We ran Boltzmann equation in r2SCAN on orthorhombic Cu$_{2}$HgSiS$_{4}$ (Pmn2$_{1}$, #31) and found that its proportion of κ$_{L}$ due to wave-like phonon tunnelling at room temperature (Boltzmann equation, r2SCAN) is 9.87 %, its κ$_{L}$,max/κ$_{L}$,min at room temperature (r2SCAN, BTE) is 1.44, its smallest principal value of the lattice thermal conductivity tensor at room temperature from the Boltzmann transport equation with r²SCAN is 1.18 W/(m K), its mean phonon Γ/ω at room temperature (r2SCAN BTE) is 4.07 % and its average lattice thermal conductivity at room temperature (r2SCAN) is 1.48 W/(m K).
We ran Boltzmann equation in r2SCAN on chalcopyrite copper gallium disulfide and found that its proportion of κ$_{L}$ due to wave-like phonon tunnelling at room temperature (Boltzmann equation, r2SCAN) is 1.51 %, its κ$_{L}$,max/κ$_{L}$,min at room temperature (r2SCAN, BTE) is 1.13, its smallest principal value of the lattice thermal conductivity tensor at room temperature from the Boltzmann transport equation with r²SCAN is 10.67 W/(m K), its mean phonon Γ/ω at room temperature (r2SCAN BTE) is 2.78 % and its average lattice thermal conductivity at room temperature (r2SCAN) is 11.14 W/(m K). Experimentally, it has a thermal conductivity of 9.3 W/(m K) (295 K).
We ran Boltzmann equation in r2SCAN on LaO6SbSn (P312) and found that its proportion of κ$_{L}$ due to wave-like phonon tunnelling at room temperature (Boltzmann equation, r2SCAN) is 2.14 %, its κ$_{L}$,max/κ$_{L}$,min at room temperature (r2SCAN, BTE) is 1.47, its smallest principal value of the lattice thermal conductivity tensor at room temperature from the Boltzmann transport equation with r²SCAN is 6.40 W/(m K), its mean phonon Γ/ω at room temperature (r2SCAN BTE) is 1.04 % and its average lattice thermal conductivity at room temperature (r2SCAN) is 8.41 W/(m K).
We ran Boltzmann equation in r2SCAN on tetragonal ordered BeTe$_{0.5}$S$_{0.5}$ (I$\bar{4}$2d, #122) and found that its proportion of κ$_{L}$ due to wave-like phonon tunnelling at room temperature (Boltzmann equation, r2SCAN) is 0.00 %, its κ$_{L}$,max/κ$_{L}$,min at room temperature (r2SCAN, BTE) is 1.12, its smallest principal value of the lattice thermal conductivity tensor at room temperature from the Boltzmann transport equation with r²SCAN is 30.81 W/(m K), its mean phonon Γ/ω at room temperature (r2SCAN BTE) is 0.40 % and its average lattice thermal conductivity at room temperature (r2SCAN) is 32.1 W/(m K).